DFT results

According to GFN1-xTB (tight binding), Pt₇Cu (Fm3̄m) has a volume of 16.8 Å^3/atom. Measurements on Pt7Cu (Fm-3m) find a volume of 14.77 Å³/atom (diffraction).

At the PBEsol+SOC level, Ba₂RuZnO₆ (Fm3̄m) (uniaxial [111] strain of +2%) (remark: not the ground state) shows a magnetization M of 0.20 μB per atom.